Task: estimate the HSE result for AgCa₂Pd₂ in C2/c.
Answer: computed energy band gap 0.00 eV

Task: estimate the HSE result for USSe in Pnma (+0.5% uniaxial strain along [100]) (remark: doubtful).
Answer: computed energy band gap 0.24 eV

Q: What does HSE give for C₆Si₃Ti₂V in P3m1?
A: The computed energy band gap is 0.00 eV.

Task: estimate the mTASK result for PdPtSc₂ in P4/mmm.
Answer: computed energy band gap 0.00 eV

Task: estimate the PBEsol+SOC result for Fe₇InN₂ in Fm3̄m ((001)-plane biaxial strain: -0.75%).
Answer: computed energy band gap 0.00 eV

Q: What does WC give for C₄GeSnTi₄ in I4̄?
A: The computed energy band gap is 0.42 eV.

Q: What does r2SCAN+rVV10 give for NbSn in R3̄m?
A: The computed energy band gap is 0.00 eV.

Q: What does HSE give for S₆Se₄Sn₃Ta₂ in P3m1 (at 1.5 GPa)?
A: The computed energy band gap is 0.00 eV.

Task: estimate the HSE12 result for Fe₂Si (diiron silicide) in P3̄m1 (-1.6% axial strain in the [0001] direction).
Answer: computed energy band gap 0.00 eV

Task: estimate the HISS+SOC result for FeIrSi₂Y in I4̄m2 ((001)-plane biaxial strain: -2%).
Answer: computed energy band gap 0.00 eV

Q: What does BLYP give for CoGaGe in P4/nmm ((001)-plane biaxial strain: +2.4%)?
A: The computed energy band gap is 0.00 eV.

Q: What does HSE06+D3(BJ) give for As in P42/mnm?
A: The computed energy band gap is 0.00 eV.
Measurements on As (amorphous) find a band gap of 1.18 eV (300 K).

Task: estimate the GGA-PBEsol result for AuCoNa₂O₄ in Pm ((100)-plane biaxial strain: +1%).
Answer: computed energy band gap 0.52 eV

Task: estimate the PBEsol+SOC result for GdLiMg₂ in I4/mmm (at the lattice parameters of Mg₂GdAg).
Answer: computed energy band gap 0.00 eV

Q: What does HSE give for CGd₂N₂O₂ in P3̄m1 ((0001)-plane biaxial strain: -0.75%)?
A: The computed energy band gap is 5.03 eV.

Task: estimate the M06-HF result for Ag2SnWO6 in R3.
Answer: computed energy band gap 9.89 eV

Q: What does HSEsol give for C₂HgN₂Se₂ in P2₁/c (-3% axial strain in the [010] direction)?
A: The computed energy band gap is 3.09 eV.

Q: What does LDA+U give for K2NiF4-type strontium orthotitanate (+3% [110]/[001] shear strain)?
A: The computed energy band gap is 2.34 eV.
Experimentally, unstrained Sr2TiO4 (I4/mmm) has a band gap of 3.5 eV (powder, UV-Vis against BaSO4).

Task: estimate the HSE12s result for Au₃Ga₄PdY₂ in P4̄m2.
Answer: computed energy band gap 0.00 eV

Q: What does GGA-PBEsol give for ordered Ta₀.₅Nb₀.₅Pd₃ in P2₁/m?
A: The computed energy band gap is 0.00 eV.

Q: What does LDA give for Si3C2Ge in Cm?
A: The computed energy band gap is 0.00 eV.

Task: estimate the r²SCAN result for MoPd₅Si₄ in P4/mmm.
Answer: computed energy band gap 0.00 eV

Task: estimate the rev-vdW-DF2 result for S₄SnW in Pmmn.
Answer: computed energy band gap 0.00 eV

Task: estimate the HSE result for Ca2LaRuO6 in C2/m.
Answer: computed energy band gap 2.21 eV

Q: What does HSE06+D3 give for GeILaZn in R3̄m?
A: The computed energy band gap is 0.95 eV.

Task: estimate the GGA-PBEsol result for Ge₂RuTa₅ in P4̄m2.
Answer: computed energy band gap 0.00 eV

Q: What does MS0 give for Ni₃Se₄V in P4̄2m ((001)-plane biaxial strain: +2%)?
A: The computed energy band gap is 0.00 eV.

Q: What does HSE give for B₃FO₉Sr₅ in Cm?
A: The computed energy band gap is 5.52 eV.

Q: What does r²SCAN give for Zr2Mo2CrC5 in R3m?
A: The computed energy band gap is 0.00 eV.

Task: estimate the N12 result for Ga₂In₂SeTe₃ in R3m ((0001)-plane biaxial strain: -1.2%).
Answer: computed energy band gap 0.00 eV

Task: estimate the r²SCAN result for Cs₃O₄RbRh in Cm (+1.8% [010]/[100] shear strain).
Answer: computed energy band gap 1.01 eV

Task: estimate the HSE result for TlSbSeTe in R3m.
Answer: computed energy band gap 0.44 eV